{"compound": "BaCu2O2", "space_group": "I41/amd, tetragonal", "system": "Br_O defect, 1 in 12", "method": "PBEsol", "remark": "doubtful: the moment doesn't fit the electron count, so bands are partly filled on this k-mesh", "total magnetization of the cell [μ_B]": 0.723, "highest spin moment of any atom [μ_B]": 0.100}
{"compound": "Cs2PbTe2", "space_group": "C2/c, monoclinic", "system": "P_Te defect, 1 in 12", "method": "AM05", "total magnetization of the cell [μ_B]": 0.997, "highest spin moment of any atom [μ_B]": 0.289}
{"compound": "Mg4Ag5Zn", "space_group": "P4/mmm", "system": "(110) surface, 9.2 Å film", "method": "r²SCAN+SOC", "workfunction [eV]": 4.15}
{"compound": "Ti2Ni3Si4", "space_group": "P-3m1, trigonal", "system": "(11-20) face, 7.6 Å film", "method": "PBEsol", "DOS within ~0.2 eV of EF [states/eV per atom]": 0.702}
{"compound": "WMoS2Se2", "space_group": "Pmn21", "system": "V substituting for W, 1 in 4", "measured": "WMoS2Se2 (alloy, P63/mmc): optical gap 1.74 eV (nanostructure, UV-Vis absorbance)", "method": "PBEsol", "calculated largest Eg near the Fermi energy [eV]": 0.643, "calculated energy gap between occupied and unoccupied states [eV]": 0.000}
{"compound": "Cd2SeTe", "space_group": "Pmm2, orthorhombic", "system": "Bi_Se defect (site 2 of 3), 1 in 6", "method": "HSE06", "remark": "doubtful", "total magnetization of the cell [μ_B]": 0.000, "highest spin moment of any atom [μ_B]": 0.000}
{"compound": "Ca2Au3Ga4Al", "space_group": "C222, orthorhombic", "method": "r2SCAN", "DOS within ~0.4 eV of EF [states/eV per atom]": 0.388}
{"compound": "MgAu5Ag2", "space_group": "C2/m, monoclinic", "system": "Ag_Mg× defect, 32-atom cell", "method": "r2SCAN", "avg. 1NN radial relaxation around the defect (+ outward, − inward) [Å]": 0.020, "largest atomic shift in the host crystal [Å]": 0.023}